First-principles data

trigonal InSc₂N₃ (P3m1, #156); DFT (PBEsol); bulk modulus K: 144 GPa
cubic AgAl₃ (Pm3̄m, #221); DFT (PBEsol); bulk modulus K: 91 GPa
rock-salt CaS, ε_biax = +2.4% in the (001) plane; DFT (PBEsol); bulk modulus K: 52 GPa [experiment: unstrained CaS (Fm-3m): bulk modulus = 64 GPa]
hexagonal BaAgBi (P6₃/mmc, #194); DFT (PBEsol); bulk modulus K: 40 GPa
L1₂-ordered AgPt₃; DFT (PBEsol); bulk modulus K: 241 GPa
B20 CoSi, at a pressure of 1.5 GPa; DFT (PBEsol); bulk modulus K: 249 GPa [experiment: CoSi (P213) at ambient pressure: bulk modulus = 207 GPa]
hexagonal NbC (P6₃/mmc, #194); PET-OMAD-S (machine-learned potential); bulk modulus K: 285 GPa [experiment: NbC (Fm-3m): bulk modulus = 281 GPa (powder, synchrotron X-ray diffraction in a diamond anvil cell to 38 GPa)]
cubic ordered SrTe₀.₇₅S₀.₂₅ (Pm3̄m, #221); PET-OMAD-S (machine-learned potential); bulk modulus K: 42 GPa